DFT results

crystal, symmetry, case, functional, result, lab value
BaMg2Au2, I4/mmm, +1.5% uniaxial strain along [001], WC, density of states within about 0.2 eV of the Fermi energy 0.458 states/eV per atom, -
HfTe4Ti, "C2/m, #12", -, BEEF-vdW, density of states within about 0.2 eV of the Fermi energy 0.377 states/eV per atom, -
Ge2Pd3RuSi2, "P4mm, #99", +0.75% equibiaxial strain in (001), r²SCAN, "density of states within about 0.2 eV of the Fermi energy 0.186 states/eV per atom; spin polarization ratio near the Fermi energy 15.96 %; maximum site-projected spin moment 0.607 μ_B; ΔE vs. the undeformed cell 1.019 meV/atom; average in-plane normal stress (+ tensile, − compressive) 1.657 GPa", -
In4SbSe3, "I4/mmm, #139", -, rSCAN, density of states within about 0.2 eV of the Fermi energy 0.361 states/eV per atom, -
Cr5Ga2Ti, "P-4m2, #115", -, GGA-PBEsol, density of states within about 0.2 eV of the Fermi energy 0.787 states/eV per atom, -
B4Nb3, "Immm, #71", +4.5% [010]/[100] shear strain, r2SCAN-L, density of states within about 0.2 eV of the Fermi energy 0.301 states/eV per atom; ΔE vs. the undeformed cell 16.08 meV/atom; τ 10.92 GPa, -
GeMgMn, "I4mm, #107", -, PBEsol+SOC, density of states within about 0.2 eV of the Fermi energy 1.020 states/eV per atom; maximum site-projected spin moment 2.766 μ_B; max. abs. orbital moment on a single atom 0.051 μ_B, "GeMgMn (P4/nmm): ordered moment 3.3 μB (for Mn, give or take 0.1, if the moments lie in the basal plane, at 2 K, by neutron diffraction)"
Ir3Co4, Immm, at 9 GPa, GGA-PBEsol, density of states within about 0.2 eV of the Fermi energy 1.277 states/eV per atom; spin polarization ratio near the Fermi energy -4.55 %; maximum site-projected spin moment 0.963 μ_B, -
MnVSe3, P21/m, "+2.25% biaxial strain in the (001) plane, other dimensions held", rVV10, "density of states within about 0.2 eV of the Fermi energy 0.559 states/eV per atom; maximum site-projected spin moment 3.129 μ_B; ΔE vs. the undeformed cell 5.224 meV/atom; average in-plane normal stress (+ tensile, − compressive) 1.789 GPa", -
Al6NbRu2, "Fmmm, #69", -, GGA-PBEsol, density of states within about 0.2 eV of the Fermi energy 0.813 states/eV per atom; spin polarization ratio near the Fermi energy -2.21 %; maximum site-projected spin moment 0.256 μ_B, -
Ge (germanium), "Ia-3, #206", -, LDA, density of states within about 0.2 eV of the Fermi energy 0.241 states/eV per atom, -
B2Ni3, "Immm, #71", uniaxial strain ∥ [001]: -2%, GGA-PBEsol, density of states within about 0.2 eV of the Fermi energy 0.429 states/eV per atom; ΔE vs. the undeformed cell 2.620 meV/atom; applied uniaxial stress (σ > 0 for tension) -4.868 GPa, -
AlFe3Ti2, "P4/mmm, #123", uniaxial strain ∥ [001]: +2%, GGA-PBEsol, density of states within about 0.2 eV of the Fermi energy 0.966 states/eV per atom; ΔE vs. the undeformed cell 4.183 meV/atom; applied uniaxial stress (σ > 0 for tension) 5.837 GPa, -
Al6FeGe2, "P-62m, #189", -, optPBE-vdW, density of states within about 0.2 eV of the Fermi energy 0.300 states/eV per atom, -
chromium gallium carbide MAX phase, "P63/mmc, #194", -, LDA, density of states within about 0.2 eV of the Fermi energy 0.851 states/eV per atom, -
CoNiZnZr, "F222, #22", +3% equibiaxial strain in (110), r²SCAN, "density of states within about 0.2 eV of the Fermi energy 0.551 states/eV per atom; mean magnitude of the group velocity on the Fermi surface 3.697 10⁵ m/s; ΔE vs. the undeformed cell 19.61 meV/atom; average in-plane normal stress (+ tensile, − compressive) 7.899 GPa", -
ZnSiN2 (zinc silicon nitride), "R-3m, #166", constrained to the ZnCN2 lattice, GGA-PBEsol, density of states within about 0.2 eV of the Fermi energy 0.155 states/eV per atom; mean magnitude of the group velocity on the Fermi surface 3.276 10⁵ m/s, -
Mo2TaTi4W2, "C2/m, #12", -, r²SCAN, density of states within about 0.2 eV of the Fermi energy 1.112 states/eV per atom, -
MnPPd, "P-62m, #189", up-up-down spin configuration, LDA, density of states within about 0.2 eV of the Fermi energy 0.741 states/eV per atom; spin polarization ratio near the Fermi energy -5.25 %; maximum site-projected spin moment 2.598 μ_B; relative total energy (ferromagnetic start = 0) 67.56 meV per Mn atom, -
Ir4LiMgSn4, "Pmm2, #25", -, mTASK, density of states within about 0.2 eV of the Fermi energy 0.357 states/eV per atom, -
SnGePb8, Imm2, -, MGGAC, density of states within about 0.2 eV of the Fermi energy 0.199 states/eV per atom, -
AgAlScZn, "F-43m, #216", -, r²SCAN, density of states within about 0.2 eV of the Fermi energy 0.285 states/eV per atom; mean magnitude of the group velocity on the Fermi surface 8.417 10⁵ m/s; shear modulus (VRH average) 38.44 GPa; modulus of elasticity (Hill average) 102.2 GPa; single-crystal elastic constant C11 124.7 GPa; single-crystal elastic constant C12 86.80 GPa, -
Cu8Ge, I4/mmm, -1% biaxial strain in the (001) plane, r²SCAN, "density of states within about 0.2 eV of the Fermi energy 0.264 states/eV per atom; ΔE vs. the undeformed cell 1.339 meV/atom; average in-plane normal stress (+ tensile, − compressive) -1.663 GPa", -
delta-tungsten carbide, -, uniaxial strain ∥ [11-20]: +3%, GGA-PBEsol, density of states within about 0.2 eV of the Fermi energy 0.153 states/eV per atom; mean magnitude of the group velocity on the Fermi surface 5.248 10⁵ m/s; ΔE vs. the undeformed cell 16.09 meV/atom; applied uniaxial stress (σ > 0 for tension) 17.03 GPa, -